DFT results

MnBi2S4, ultrathin sheet
functional: LDA
maximum local spin moment: 4.619 Bohr magnetons

Cu2InGaO4 [P-6m2], +1.5% uniaxial strain along [0001]
functional: PBE
a: 3.169 Å
unit cell dimension c: 23.64 Å
density: 6.068 g cm⁻³
mean distance to the closest neighbouring atom: 1.938 Å
shortest center-to-vertex distance in the O coordination polyhedron: 1.873 Å
largest O–ligand distance in the first coordination shell: 2.077 Å

monoclinic Al2TaVO8 [P2], in the Al2TaNbO8 lattice
functional: PBEsol
calculated lowest direct bandgap: 1.888 eV

cubic Cs3LuBr6 [Fm-3m]
functional: MS2
electron effective mass m*: 0.41 m_0

monoclinic NaMgBO3 [C2/c], uniaxial [100] strain of -0.5%
functional: PBE
min. optical phonon freq. at Γ (imag. as negative): 58.79 cm^-1
mean electronic dielectric constant ε∞: 2.707
direction-averaged n(0): 1.645

tetragonal palladium(IV) oxide [I41/amd]
functional: PBE
a: 3.979 Å
unit cell dimension c: 9.770 Å
density: 5.943 g cm⁻³
mean distance to the closest neighbouring atom: 1.987 Å
experimental value: PdO2 (rutile, P42/mnm): density 7.44 g/cm³ (powder, pycnometric)

ilmenite-type lithium metatantalate
functional: PBE
V/N: 12 A^3/atom
experimental value: LiTaO3 (R3c): volume 10.57 Å³/atom (293 K, diffraction)

TaMoCo6 [P-6m2]
functional: EAM (force field)
V/N: 12 A^3/atom

L12 Pt3Zn [Pm-3m]
functional: PET-OMAD-S (machine-learned potential)
Hill shear modulus: 69.88 GPa
Young's modulus (Voigt–Reuss–Hill average): 189.0 GPa
elastic constant C11: 275.9 GPa
elastic constant C12: 182.7 GPa
elastic constant C44: 91.71 GPa
Poisson's ratio (Hill): 0.353

cubic MnGa4 [Im-3m]
functional: SCAN
remark: doubtful
N(E) within ~0.4 eV of EF: 0.252 states/eV per atom

Zr2CSi [Pmmn]
functional: PBEsol
calculated bandgap energy: 0.0 eV

monoclinic Hg2CrO4 [C2/c], in the Hg2MoO4 lattice
functional: r2SCAN+rVV10
electron effective mass m*: 0.64 m_0

orthorhombic ordered BaHf0.25Zr0.25Ti0.5O3 [Amm2], -1% isotropic strain within the (100) plane
functional: PBE
remark: doubtful
hole effective mass (harmonic mean over directions): 1.345 m_0

calcite-type nickelous carbonate, uniaxial [11-20] strain of +1%
functional: PET-OMat-S (machine-learned potential)
elastic strain energy: 0.706 meV per atom
uniaxial stress σ (positive in tension): 2.369 GPa

trigonal ordered WSe1.5Te0.5 [P3m1], +3% (0001) biaxial strain, out-of-plane dimension fixed
functional: HSE06@PBE
calculated bandgap energy: 1.0 eV

In2SbAs [I-42m]
functional: PBE
energy difference ΔE with respect to the P-4m2 arrangement having 33% dissimilar-atom pairs: -2.515 meV per atom